r2SCAN+D3(BJ) run on trigonal ZrNb2SeTe5 (P3m1), under biaxial strain of +2.4% in the (0001) plane, other dimensions fixed finished: mean distance to the nearest neighbour = 2.806 Å, shortest distance from Nb to its first shell of neighbours = 2.650 Å, longest distance from Nb to its first shell of neighbours = 2.842 Å
r2SCAN run on orthorhombic PtNiSi2 (Pmc21) finished: density of states within about 0.2 eV of the Fermi level = 0.220 states/eV per atom, shear modulus (Hill average) = 94.73 GPa, Young's modulus (Hill average) = 242.9 GPa, Poisson's ratio (Hill average) = 0.282, longitudinal speed of sound in a polycrystal = 5.715 km/s, transverse speed of sound in a polycrystal = 3.148 km/s
MACE-MPA-0 (machine-learned potential) run on orthorhombic V2TiC2 (Immm) finished: lowest optical phonon at the zone centre (negative if imaginary) = 162.7 cm⁻¹
SevenNet-l3i5 (machine-learned potential) run on tetragonal Pt4MnY2As3 (P-4m2) finished: lowest optical phonon at the zone centre (negative if imaginary) = -47.58 cm⁻¹
LDA run on Ge (Pm-3n) (remark: doubtful: the k-mesh, or the interpolation on it, may be too coarse) finished: density of states within about 0.2 eV of the Fermi level = 0.494 states/eV per atom
r2SCAN run on monoclinic Zn7MgO8 (Cm), under biaxial strain of +0.8% in the (100) plane finished: hole mass (harmonic mean over directions) = 0.702 m_e, energy relative to the unstrained cell = 0.858 meV/atom, mean in-plane stress, positive in tension = 1.464 GPa
PET-MAD-S 1.6+D3(BJ) (machine-learned potential) run on rhombohedral Ga2TeS (R3m), uniaxially strained by -3% along [1-100] finished: volume = 25 Å³/atom
PBEsol run on MoCr4Zn (F-43m) finished: density of states within about 0.2 eV of the Fermi level = 0.443 states/eV per atom, shear modulus (Hill average) = 106.6 GPa, Young's modulus (Hill average) = 278.3 GPa, elastic constant C11 = 362.4 GPa, elastic constant C12 = 177.0 GPa, elastic constant C44 = 116.9 GPa
HSEsol run on hexagonal germanium carbide (P63/mmc), uniaxially strained by -2.4% along [0001] finished: theoretical band gap = 0.8 eV
LDA+SOC run on orthorhombic In3S4 (Cmmm), lattice parameters set to Sc3S4 values finished: density of states within about 0.2 eV of the Fermi level = 0.128 states/eV per atom
PBEsol run on orthorhombic Cr3WTa4N4 (Amm2) finished: formation energy = -0.9 eV/atom
r2SCAN+D3(BJ) run on monoclinic arsenic monoselenide (P21/c) finished: volume = 27 Å³/atom; vs experiment: volume = 26.61 Å³/atom (diffraction)
PET-OMat-S (machine-learned potential) run on monoclinic Ni2Nb3Si3Ge (Cm) finished: bulk modulus = 179 GPa
PET-MAD-S 1.6 (machine-learned potential) run on monoclinic Mo3Nb2Ta (P2/m) finished: formation energy = -0.1 eV/atom
SOGGA run on rhombohedral Sn5S2Te3 (R-3m) (remark: doubtful: it includes the strain energy of another functional's geometry) finished: formation energy = -0.3 eV/atom
r2SCAN run on rhombohedral Zn2Hg2CdTe5 (R3m) finished: theoretical band gap = 0.4 eV
PBEsol run on Ti4AlGaC2 (P-6m2) finished: density of states within about 0.2 eV of the Fermi level = 0.329 states/eV per atom
HSE06 run on rhombohedral BiSc2LiO6 (R3), R3 atomic arrangement with 12% mixed pairs finished: energy relative to the R3 order with 100% unlike pairs = 69.31 meV/atom
PBEsol run on AgZnAs (P63mc) (remark: without LO-TO splitting) finished: highest zone-center phonon frequency = 228 cm-1
PBEsol run on tetragonal Cd4SSe2Te (P-4m2) finished: lowest optical phonon at the zone centre (negative if imaginary) = 27.91 cm⁻¹
PBEsol run on CaAg2GeSSe3 (P1) finished: lattice constant a = 6.149 Å, lattice constant b = 6.172 Å, lattice constant c = 6.203 Å, density = 5.326 g/cm³, mean distance to the nearest neighbour = 2.429 Å
PBEsol run on trigonal Cu7Ni5 (P3m1) finished: lattice constant a = 2.483 Å, lattice constant c = 24.50 Å, density = 9.368 g/cm³, mean distance to the nearest neighbour = 2.468 Å, shortest distance from Ni to its first shell of neighbours = 2.437 Å, longest distance from Ni to its first shell of neighbours = 2.497 Å
N12 run on trigonal TaSnTiS6 (P3m1), uniaxially strained by -1% along [11-20] finished: theoretical band gap = 0.0 eV
r2SCAN+D3(BJ) run on hexagonal MoW2Se6 (P-6m2), under biaxial strain of +0.75% in the (0001) plane finished: mean electron effective mass = 0.73 m_e